First-principles data

## HfZrSiGe (Pm), biaxial ε∥ = -2%, (001) plane
PBEsol results
mean atomic volume: 17.1 A^3/atom

## Cs4MnAs2Cl12 (R-3m), -0.75% uniaxial strain parallel to [1-100]
PET-OMat-S+D3(BJ) (machine-learned potential) results
mean atomic volume: 29.2 A^3/atom

## skutterudite IrSb3, -0.8% uniaxial strain parallel to [111]
AM05 results
mean atomic volume: 24.8 A^3/atom
experimental value: unstrained IrSb3 (Im-3): volume 24.76 Å³/atom (diffraction)

## Mg3Sb2 (P-3m1), biaxial ε∥ = -0.75%, (0001) plane
MACE-MPA-0+D3(BJ) (machine-learned potential) results
mean atomic volume: 25.3 A^3/atom
experimental value: unstrained Mg3Sb2 (P-3m1): volume 26.18 Å³/atom (diffraction)

## In3AlO6 (R3), biaxial ε∥ = +2.4%, (0001) plane
PBE results
mean atomic volume: 12.3 A^3/atom

## Ga3AlSb4 (Amm2), +2% uniaxial strain along [010]
PBE results
mean atomic volume: 30.6 A^3/atom

## BaCaSn2O6 (P4/mmm)
PBEsol results
mean atomic volume: 13.5 A^3/atom

## 2H delafossite CuInO2
PBE results
mean atomic volume: 14.5 A^3/atom
experimental value: CuInO2 (R-3m): volume 13.60 Å³/atom (diffraction)

## CuInNCl (R3m)
PBE+D3(BJ) results
mean atomic volume: 15.4 A^3/atom

## L10 PdPt (P4/mmm)
PBE results
mean atomic volume: 15.4 A^3/atom

## Li3Hg2SbO6 (C2/m)
AM05 results
mean atomic volume: 11.8 A^3/atom

## SnMoSe4 (P2/m)
LDA results
mean atomic volume: 22.2 A^3/atom

## In4Sb3N (P-43m)
SevenNet-l3i5 (machine-learned potential) results
mean atomic volume: 30.9 A^3/atom

## CdNi2O4 (Fd-3m)
PBEsol results
mean atomic volume: 10.8 A^3/atom

## Ag2Cu3InSn2 (Pm), biaxial ε∥ = -1%, (100) plane
PBE results
mean atomic volume: 18.5 A^3/atom

## TiSiO4 (P2)
rigid-ion Morse (force field) results
mean atomic volume: 16.3 A^3/atom

## EuFeTi2O6 (Fm-3m), at 12 GPa
PBEsol results
mean atomic volume: 10.7 A^3/atom

## Bi2TiAlO6 (P4/mmm), at 9 GPa
PBE results
mean atomic volume: 11.3 A^3/atom

## ScAg3C (Pm-3m)
PBEsol results
mean atomic volume: 16.0 A^3/atom

## Ag2Ga2SeTe3 (Pmm2), at 4.5 GPa
r2SCAN results
mean atomic volume: 22.3 A^3/atom

## Ga2AlAs3 (C222_1)
PBE results
mean atomic volume: 23.7 A^3/atom

## Pt2Co2SiGe3 (Pm)
PET-OMat-S (machine-learned potential) results
mean atomic volume: 14.7 A^3/atom

## Cd3Se2Te (P6_3mc)
PET-OMat-S (machine-learned potential) results
mean atomic volume: 32.0 A^3/atom

## CuCdS2 (P-4m2), at 2 GPa
MACE-MPA-0 (machine-learned potential) results
mean atomic volume: 21.0 A^3/atom

## Cu2InGaO4 (P-3m1), biaxial ε∥ = -1.2%, (0001) plane
MACE-MPA-0 (machine-learned potential) results
mean atomic volume: 12.7 A^3/atom

## Pb2SeTe (P4/mmm)
PET-OMat-S (machine-learned potential) results
mean atomic volume: 32.9 A^3/atom

## B11 TiAu
SevenNet-l3i5 (machine-learned potential) results
mean atomic volume: 17.2 A^3/atom
experimental value: TiAu (Pm-3m): volume 17.23 Å³/atom (diffraction)

## TlCl (Fm-3m)
PET-OMAD-S (machine-learned potential) results
mean atomic volume: 31.7 A^3/atom
experimental value: TlCl (Pm-3m): volume 29.68 Å³/atom (diffraction)

## NiO (R-3m)
SevenNet-0 (machine-learned potential) results
mean atomic volume: 9.4 A^3/atom
experimental value: NiO (Fm-3m): volume 9.08 Å³/atom (diffraction)

## Ba2ZrTiO6 (Fm-3m)
rigid-ion Morse (force field) results
mean atomic volume: 13.7 A^3/atom

## Mg2AsH (P4/mmm)
PW91 results
mean atomic volume: 16.5 A^3/atom

## Sn2GeSeTe2 (P3m1)
PBEsol results
mean atomic volume: 27.8 A^3/atom